## PbMgSeTe (R3m)
AM05 results
electron band mass: 0.22 m₀

## magnesium titanate (P4mm)
PBE+D3(BJ) results
mean atomic volume: 12.5 Å^3/atom
experimental value: MgTiO3 (R-3): volume 10.26 Å³/atom (diffraction)

## Mg2Cd2SSeTe2 (Pmm2), -1% biaxial strain in the (001) plane
DFT (PBEsol) results
electron band mass: 0.14 m₀

## rhombohedral GeSe (R3m)
DFT (PBEsol) results
remark: without LO-TO splitting
highest phonon wavenumber at q = 0 (without LO–TO splitting): 123 cm-1
experimental value: GeSe (gamma, hexagonal layered, P63mc): highest zone-centre phonon 269 cm⁻¹ (Raman spectroscopy)